Crystal, Symmetry, System, Method, Remark, Magnetic moment [μB/atom], observed
Al2Cs2O9V2, "P-1, no. 2", -, PBE+U, -, 0.00, -
K3Na11Co2O9, P3, -, PBE+U, -, 0.24, -
AgCuMn2O4, "P63/mmc, no. 194", -, PBE+U, -, 1.00, -
C15 ZrFe2, Fd-3m, -2.25% uniaxial strain along [110], r2SCAN+rVV10, -, 1.12, "unstrained ZrFe2 (C15, Fd-3m): saturation moment per atom 1.07 μB (4.2 K)"
HNi2, "R-3m, no. 166", -, optB88-vdW, -, 0.14, -
AuTm, "Pm-3m, no. 221", at the lattice parameters of TmHg, PW91, -, 0.65, -
CoFeNiPd, "Pmmm, no. 47", -, GGA-PBEsol, -, 1.38, "Fe0.25Co0.25Ni0.25Pd0.25 (alloy, Fm-3m): saturation moment per atom 1.458 μB (50 K, isothermal magnetization curve)"
RhCo, P3m1, +1.2% biaxial strain in the (0001) plane, rSCAN, -, 1.28, -
AlCoNi, "F-43m, no. 216", "under biaxial strain of -2.25% in the (001) plane, other dimensions fixed", GGA-PBE, doubtful, 0.39, -
YbMn2Sb2, P-3m1, -2% biaxial strain in the (0001) plane, GGA-PBEsol, 4f moments left out, 0.00, -
HfVN2F2, Pm, +1.5% shear strain between [100] and [010], RPBE, -, 0.17, -
O5VW, "Pmn21, no. 31", -, GGA-PBE, -, 0.12, -
AuC2GaMn6, "P4/mmm, no. 123", (100) plane strained biaxially by +0.5%, PW91, -, 1.49, -
Ba2MnMoO6, "Fm-3m, no. 225", external pressure of 4.5 GPa, GGA-PBE, -, 0.38, -
Rb2MnC2O6, Fdd2, -, r²SCAN, -, 0.00, -
Tl2CoVF7, Imma, -, r²SCAN, -, 0.46, -
Al16Gd6Os7, "Fm-3m, no. 225", -, PBE+U, -, 1.53, -
Fe2MnNi2Pt3, "Pmmm, no. 47", -, GGA-PBE, not the ground state, 1.44, -
MgMnSe2, P-3m1, -, PBE+U, not the ground state, 1.25, -
MnHg2Ga2, Fmmm, -, vdW-DF-C09, not the ground state, 0.20, -
vanadium monotelluride, "Cmcm, no. 63", -, GGA-PBEsol, -, 0.00, -
HfTi2VO8, Pm, +0.8% uniaxial strain along [100], LDA, -, 0.08, -
Fe2HfO6Sr, "R3, no. 146", "under biaxial strain of +3% in the (0001) plane, other dimensions fixed", mBJ, -, 0.00, -
VOBr, -, sheet, optB86b-vdW+U, -, 0.67, -